Simulation summary

Calculations on Au2N2C2SO (Pm) (+3% equibiaxial strain in (001)) with TPSSh yield a calculated band-gap energy of 2.76 eV.

Calculations on Sc6BiSbPS3 (C2) with DFT-HSE06 yield a V/N of 20.5 A^3/atom.

With r2SCAN+D3(BJ), we obtain for Sn2PtS4Se2 (C2/m) (-1% biaxial strain in the (100) plane) an E_strained − E_unstrained of 1.030 meV atom⁻¹ and a mean in-plane stress σ∥ (positive = tensile) of -0.736 GPa.

Calculations on ZnIrHfY (F-43m) with LAK yield a DOS near EF (about ±0.2 eV) of 0.447 states/eV per atom and an average Fermi velocity of 4.161 10⁵ m/s.

Calculations on TiHf2Te6 (P-3m1) (+2% biaxial strain parallel to (0001), zero out-of-plane strain) with r2SCAN+D3(BJ)-ATM (remark: doubtful) yield an E_strained − E_unstrained of 7.312 meV atom⁻¹.

With DFT-r2SCAN, we obtain for Zn4S2SeTe (C2/m) a ΔHf of -0.50 eV atom⁻¹.

Calculations on Zn4Hg3Se7 (R3) with DFT-HSE06 yield a V/N of 25.6 A^3/atom.

With DFT-PBEsol, we obtain for AgCs2As (Cmcm) (+3% equibiaxial strain in (001)) (remark: without LO-TO splitting) an ω_max(Γ) of 217 cm⁻¹.

Calculations on Sc2GeSe4 (Fd-3m) with TM yield a directionally averaged hole effective mass (harmonic mean) of 0.377 m0.

With r2SCAN+D3(BJ), we obtain for Sr2SCl2 (R-3m) (remark: without LO-TO splitting) an ω_max(Γ) of 242 cm⁻¹.

With DFT-r2SCAN, we obtain for MgZr2Zn (P4mm) a crystal density of 5.516 g/cm^3, an average nearest-neighbor distance of 2.924 Å, a lattice parameter along the a axis of 3.127 Å, a lattice parameter c of 8.380 Å and an average distance from the Zr site to its first coordination shell of 3.160 Å.

With DFT-HSE06, we obtain for Ga2ZnAuBa (I-4m2) a DOS near EF (about ±0.2 eV) of 0.480 states/eV per atom, a GH of 23.54 GPa, a VRH Young's modulus of 61.77 GPa, an elastic constant C11 of 102.8 GPa, an elastic constant C12 of 17.53 GPa and an elastic constant C13 of 45.97 GPa.

With DFT-r2SCAN, we obtain for Zn2BeMgS4 (R3m) a calculated band-gap energy of 3.32 eV.

With AM05, we obtain for Bi2Sb4O8S (P-1) (remark: doubtful: it includes the strain energy of another functional's geometry) a Bi6O8S–Sb6O8S mixing energy (R-3 endmembers as reference) of -3.970 meV atom⁻¹.

With DFT-PBEsol, we obtain for vanadium monosulfide (VS) (Pnma) (strained +1.5% in shear between [001] and [100]) a lowest ω_opt(Γ) (< 0 if imaginary) of 131.4 cm⁻¹.

With DFT-HSE06, we obtain for Al2PtMo (P4/mmm) a DOS near EF (about ±0.2 eV) of 0.488 states/eV per atom and an average Fermi velocity of 3.736 10⁵ m/s.

Calculations on Al5GaP3Sb3 (Pmm2) with mBJ yield a calculated band-gap energy of 0.80 eV.

With DFT-r2SCAN, we obtain for CuAl2-type NiTa2 a basal-plane ρe-ph at room temperature of 48.81 μΩ·cm, a c-axis ρe-ph at room temperature of 30.96 μΩ·cm, an e-ph coupling constant of 0.565 and an electron mean free path λ (300 K) of 3.023 nm.

With SevenNet-0+D3(BJ) (machine-learned potential), we obtain for In2AlN3 (P3m1) (-0.5% uniaxial strain along [0001]) an E_strained − E_unstrained of 0.284 meV atom⁻¹ and a uniaxial stress (+ tensile, − compressive) of -1.312 GPa.

With LDA (VWN), we obtain for InCu4Ca (F-43m) (under uniaxial strain of +1.5% in the [001] direction, other dimensions fixed) a DOS near EF (about ±0.2 eV) of 0.475 states/eV per atom.

With DFT-r2SCAN, we obtain for NbZrN2 (Pmma) a crystal density of 7.773 g/cm^3, an average nearest-neighbor distance of 2.249 Å, a lattice parameter along the a axis of 5.529 Å, a unit-cell parameter b of 3.075 Å, a lattice parameter c of 5.331 Å and an average of the 6 shortest interatomic distances from the Nb site of 2.251 Å.

With BEEF-vdW, we obtain for Sn2CuPd2 (P-3m1) (remark: without LO-TO splitting) an ω_max(Γ) of 168 cm⁻¹.

Calculations on W2NbSi6 (C222) with DFT-r2SCAN (remark: without LO-TO splitting) yield an ω_max(Γ) of 430 cm⁻¹.

With DFT-PBEsol, we obtain for MgZnSe2 (R3m) an elastic constant C13 of 35.64 GPa, an elastic constant C33 of 96.34 GPa, an elastic constant C44 of 15.98 GPa, a ν_VRH of 0.338, a longitudinal sound velocity vl (polycrystalline) of 4.376 km/s and a transverse sound velocity vt of the polycrystalline aggregate of 2.163 km/s.

Calculations on AlCuTi2 (P4/mmm) with EAM (force field) (remark: doubtful: it relaxed to a cell whose proportions differ from the given one's by over 8%; without LO-TO splitting) yield an ω_max(Γ) of 312 cm⁻¹.

With PET-MAD-S 1.6+D3(BJ) (machine-learned potential), we obtain for HgBeS2 (I-42d) a lowest ω_opt(Γ) (< 0 if imaginary) of 43.78 cm⁻¹.

Calculations on Sc4SiGeS2 (I-4m2) with r2SCAN+SOC yield a V/N of 19.3 A^3/atom.

With DFT-r2SCAN, we obtain for cubic perovskite cesium calcium bromide a lattice parameter along the a axis of 5.712 Å, a crystal density of 3.676 g/cm^3, an average nearest-neighbor distance of 3.093 Å, a shortest Ca nearest-neighbour distance of 2.856 Å and a d_max from Ca to its first coordination shell of 2.856 Å. Measurements on it find a = 5.69 Å. Measurements on CsCaBr3 (Pm-3m) find a density of 3.72 g/cm³ (Eu2+-doped).

With DFT-r2SCAN, we obtain for cubic aluminum phosphide (+2% [110] uniaxial strain) a V/N of 20.7 A^3/atom.

Calculations on wurtz-stannite Cu2MgSiSe4 with DFT-HSE06 yield a calculated band-gap energy of 2.12 eV.

With DFT-r2SCAN, we obtain for BiSr2Sb2 (Immm) (at the lattice parameters of Ba2BiSb2) a lowest ω_opt(Γ) (< 0 if imaginary) of 50.23 cm⁻¹.

With DFT-HSE06, we obtain for PdBaTe (P-6m2) (remark: doubtful) a calculated min. direct gap of 1.141 eV.